First-principles data

formula	symmetry	case	functional	result	experiment
ZrTa₇C₈	I4/mmm	(001) biaxial strain, ε = +2.4%	DFT (PBEsol)	a-axis lattice constant 4.579 Å; lattice parameter c 17.71 Å; density 13.01 g/cm³; avg. NN distance r_NN 2.205 Å; smallest first-neighbour distance of tantalum 2.184 Å; distance from Ta to its farthest first-shell neighbor 2.290 Å	-
Mo₂S₃Se	-	isolated sheet	DFT (PBEsol)	a-axis lattice constant 3.172 Å; b 5.489 Å; avg. NN distance r_NN 2.409 Å; vertical distance between the top and bottom atoms 3.272 Å	-
FeCo₇	Cmm2	[010] axis strained uniaxially by +2%	DFT (PBE)	a-axis lattice constant 4.965 Å; b 8.293 Å; lattice parameter c 4.298 Å; density 8.790 g/cm³; avg. NN distance r_NN 2.475 Å; smallest first-neighbour distance of cobalt 2.473 Å	-
TaNbWC₃	Imm2	-	DFT (PBE)	a-axis lattice constant 3.140 Å; b 4.450 Å; lattice parameter c 9.429 Å; density 12.45 g/cm³; avg. NN distance r_NN 2.211 Å	-
TaWN₂	P3m1	-	r2SCAN meta-GGA	a-axis lattice constant 3.053 Å; lattice parameter c 6.172 Å; density 13.09 g/cm³; avg. NN distance r_NN 1.969 Å; smallest first-neighbour distance of tantalum 1.977 Å; distance from Ta to its farthest first-shell neighbor 2.073 Å	-
CdSn3S2Se2	R-3m	-	DFT-LDA	a-axis lattice constant 4.047 Å; lattice parameter c 39.30 Å; density 6.172 g/cm³; avg. NN distance r_NN 2.831 Å; smallest first-neighbour distance of tin 2.847 Å; distance from Sn to its farthest first-shell neighbor 2.925 Å	-
InGaSb2	P3m1	-	DFT (PBEsol)	a-axis lattice constant 4.454 Å; lattice parameter c 7.351 Å; density 5.628 g/cm³; avg. NN distance r_NN 2.698 Å; smallest first-neighbour distance of gallium 2.658 Å; distance from Ga to its farthest first-shell neighbor 2.700 Å	-
RhAl	P3m1	-	DFT (PBE)	a-axis lattice constant 2.843 Å; lattice parameter c 8.417 Å; density 7.324 g/cm³; avg. NN distance r_NN 2.497 Å; minimum distance from Rh to any other atom 2.497 Å	RhAl (Pm-3m): density 8.1 g/cm³ (X-ray)
Ta2O5	Pmm2	-	DFT-LDA	a-axis lattice constant 3.786 Å; b 7.198 Å; lattice parameter c 6.121 Å; density 8.798 g/cm³; avg. NN distance r_NN 1.911 Å; minimum distance from Ta to any other atom 1.899 Å	Ta2O5 (β, orthorhombic): density 8.18 g/cm³
L12 Fe3Pd	Pm-3m	no spin	DFT (PBE)	a-axis lattice constant 3.584 Å; density 9.882 g/cm³; avg. NN distance r_NN 2.534 Å	Fe3Pd (Pm-3m): a = 3.818 Å (diffraction)
Co₂AlBi	P2₁	[010] axis strained uniaxially by -0.5%	DFT (PBE)	a-axis lattice constant 4.913 Å; b 4.939 Å; lattice parameter c 4.995 Å; density 9.697 g/cm³; avg. NN distance r_NN 2.481 Å; smallest first-neighbour distance of aluminum 2.406 Å	-
NiAs-type aluminum arsenide	-	-	DFT (PBEsol)	a-axis lattice constant 3.732 Å; lattice parameter c 5.968 Å; density 4.702 g/cm³; avg. NN distance r_NN 2.621 Å	AlAs (F-43m): density 3.73 g/cm³ (300 K)